Computed values

- niobium tungsten titanium carbide (NbW₃TiC₅) (space group P3m1): r²SCAN density of states within about 0.2 eV of the Fermi level 0.426 states/eV per atom, spin polarisation near the Fermi level 15.96 %, largest spin moment on one atom 0.101 μB
- corundum-type In2O3 (space group R-3c): HSE06 lattice constant a 5.492 Å, lattice constant c 14.56 Å, density 7.270 g/cm³, mean distance to the nearest neighbour 2.125 Å, mean distance from In to its 6 nearest neighbours 2.190 Å [experiment: a = 5.487, c = 14.51 Å (diffraction), density 7.311 g/cm³ (hexagonal)]
- Co₄Zn intermetallic (space group I4/m), at a pressure of 8 GPa: r²SCAN change in volume -3.827 %
- K₂LiOCl (space group P4/mmm): PET-MAD-S 1.6 (machine-learned potential) (remark: without LO-TO splitting) top optical phonon 707 cm⁻¹
- Mg₂Lu₂Zr intermetallic (space group I4/mmm): PET-OMAD-S (machine-learned potential) volume 24.4 Å³ per atom
- cesium platinum telluride (Cs₂Pt₃Te₄) (space group Fmmm): DD-r2SCANH theoretical smallest direct gap 2.148 eV
- γ-germanium nitride, -1.5% axial strain in the [111] direction: GGA-PBEsol (remark: without LO-TO splitting) top optical phonon 841 cm⁻¹ [experiment: unstrained Ge3N4 (Fd-3m): highest zone-centre phonon 854 cm⁻¹ (polycrystal, Raman)]
- Cu₅In intermetallic (space group C2/m): rev-vdW-DF2 (remark: doubtful: it includes the strain energy of another functional's geometry) energy of formation 0.05 eV per atom
- Ca4AsS2Cl (space group I4/mmm): r2SCAN+D3(BJ) volume 24.0 Å³ per atom
- Cu₃Ni intermetallic (space group P6₃/mmc): LDA density of states within about 0.2 eV of the Fermi level 0.468 states/eV per atom
- hafnium aluminum carbide (Hf₂AlC) (space group R3̄m), keeping the Hf₂GaC lattice: SCAN+rVV10 theoretical band gap 0.00 eV
- In₃GaSe₃S (space group Cm), at a pressure of 6 GPa: r2SCAN0 theoretical band gap 2.27 eV
- TiTaHfRu3 (space group P3m1), on the lattice of TiTaNbRu3: r²SCAN density of states within about 0.2 eV of the Fermi level 0.541 states/eV per atom, Drude plasma energy (mean over directions) 4.255 eV, Drude plasma energy (in the basal plane) 4.099 eV, Drude plasma energy (along c) 4.552 eV, resistivity times mean free path, ρλ (mean over directions) 14.11 10⁻¹⁶ Ω m², resistivity times mean free path, ρλ (in the basal plane) 14.88 10⁻¹⁶ Ω m²
- iridium gallium aluminum boride (Ir₄Ga₄AlB) (space group C2/m): BEEF-vdW volume 15.1 Å³ per atom
- Al2Se2Te (space group I41md), at 4 GPa: r²SCAN lowest optical phonon at the zone centre (negative if imaginary) 55.29 cm⁻¹, mean lattice thermal conductivity at 300 K 4.130 W/(m K), lattice thermal conductivity across the c axis at 300 K 4.128 W/(m K), lattice thermal conductivity along the c axis at 300 K 4.135 W/(m K), mean lattice thermal conductivity at 300 K with a single isotope of each element 4.236 W/(m K)
- LaTaNbIr₂ intermetallic (space group I4̄m2): GGA-PBEsol (remark: without LO-TO splitting) top optical phonon 228 cm⁻¹
- Mo4Ir3Rh (space group I4/mmm): PET-OMAD-S (machine-learned potential) bulk modulus 288 GPa
- MgTi2Pd3 (space group P4/mmm): EAM (force field) (remark: doubtful: it relaxed to a cell whose proportions differ from the given one's by over 8%) volume 17.1 Å³ per atom
- SrAuZn₂Ga intermetallic (space group I4mm): r²SCAN density of states within about 0.2 eV of the Fermi level 0.458 states/eV per atom, Drude plasma energy (mean over directions) 5.500 eV, Drude plasma energy (in the basal plane) 5.479 eV, Drude plasma energy (along c) 5.542 eV, resistivity times mean free path, ρλ (mean over directions) 12.96 10⁻¹⁶ Ω m², resistivity times mean free path, ρλ (in the basal plane) 11.87 10⁻¹⁶ Ω m²
- titanium vanadium chromium nitride (Ti₃V₂CrN₆) (space group C2/m): GGA-PBEsol energy of mixing from TiCrN2 and TiVN2 in the R-3m structure 10.05 meV/atom, Poisson's ratio (Hill average) 0.247, longitudinal speed of sound in a polycrystal 9.674 km/s, transverse speed of sound in a polycrystal 5.604 km/s, elastic Debye temperature 895.7 K
- trirutile MgBi₂O₆, +0.5% (001) biaxial strain: GGA-PBEsol (remark: without LO-TO splitting) top optical phonon 637 cm⁻¹
- ordered Mg₀.₅Zn₀.₅S (space group P3m1), under uniaxial strain of +3% in the [11̄00] direction, other dimensions fixed: GGA-PBEsol energy relative to the unstrained cell 5.697 meV/atom, uniaxial stress, positive in tension 2.874 GPa
- ordered MgS₀.₂₅Se₀.₇₅ (space group Pm3̄m), +0.8% axial strain in the [110] direction: DSH theoretical smallest direct gap 3.027 eV
- RuRh4Ti5 (space group P4/mmm): r2SCAN+rVV10 volume 14.5 Å³ per atom
- AgZnInTe3 (space group P1): PET-OMAD-S (machine-learned potential) volume 31.4 Å³ per atom
- Zr2Al (space group I4/mcm), +1.5% uniaxial strain along [100]: HSE06 theoretical band gap 0.00 eV [experiment: unstrained Zr2Al (phase not stated): band gap 0 eV (metallic, no gap)]
- tantalum niobium nitride (TaNb₂N₃) (space group P31m): r²SCAN volume 13.1 Å³ per atom
- magnesium thallium zinc fluoride (MgTl₂ZnF₆) (space group Fm3̄m): HISS+SOC Poisson's ratio (Hill average) 0.303, longitudinal speed of sound in a polycrystal 4.194 km/s, transverse speed of sound in a polycrystal 2.228 km/s, elastic Debye temperature 308.4 K
- Ga₂GeTe (space group I4̄2d), (001) in-plane biaxial strain of +3%, no out-of-plane cell relaxation: CAM-B3LYP theoretical band gap 2.58 eV
- TiNiGe (space group Pnma), +0.75% biaxial strain in the (001) plane: r2SCAN+rVV10 volume 13.7 Å³ per atom
- Na2ZnSnSe2S2 (space group C2): AM05+U (remark: doubtful) hole mass (harmonic mean over directions) 1.425 m_e
- CaAl2O4 (space group P21/m), +1.6% biaxial strain in the (001) plane: r²SCAN (remark: without LO-TO splitting) top optical phonon 711 cm⁻¹